First-principles data

BeB5P3 in P3m1 was studied in DFT-PBE, where its elastic shear modulus equals 152 GPa and its Young's modulus E equals 348 GPa.
HfTaCN in P4/mmm was studied in DFT-r2SCAN, where its formation energy from the elements equals -1.24 eV atom⁻¹.
Within r2SCAN+rVV10, Sc3US4 in R-3m (remark: the magnetic order is undecided) is found to have a magnetic moment per atom of 0.34 μ_B/atom.
Within r2SCAN+rVV10, Ta2CBr2 in R-3m is found to have a formation energy from the elements of -0.65 eV atom⁻¹.
WO2I2 in C2/c was studied in HSE06+D3, where its formation energy from the elements equals -1.17 eV atom⁻¹.
CsAgCl2 in C2/c was studied in DFT-r2SCAN, where its theoretical E_gap equals 3.06 eV. Experiment gives CsAgCl2 (Cmcm) a band gap of 4.17 eV (powder, UV-vis absorption).
Bi4TaO8Cl in P4/mmm was studied in DFT-r2SCAN, where its mass density equals 9.26 g/cm^3, its energy above the lowest-energy combination of other phases equals 67 meV/atom and its cohesive energy per atom equals 4.70 eV atom⁻¹.
Within DFT-r2SCAN, RbTaF6 in Fm-3m is found to have a V/N of 26.3 Å3/atom.
TaNiAl in Cmcm was studied in r2SCAN+rVV10, where its formation energy from the elements equals -0.48 eV atom⁻¹.
K4Ni3O6 in C2/m was studied in DFT-r2SCAN, where its mass density equals 3.37 g/cm^3, its energy above the lowest-energy combination of other phases equals -15 meV/atom, its cohesive energy per atom equals 4.04 eV atom⁻¹ and its density of states at the Fermi energy equals 0.34 per eV per atom.
Within r2SCANh, Ba2PdH4 in Pnma is found to have a theoretical E_gap of 2.42 eV.
Tl2Hg2Se3S in P1 was studied in a fit to the RPA's screening (on r2SCAN's bands), where its inverse screening radius equals 1.17 Å⁻¹.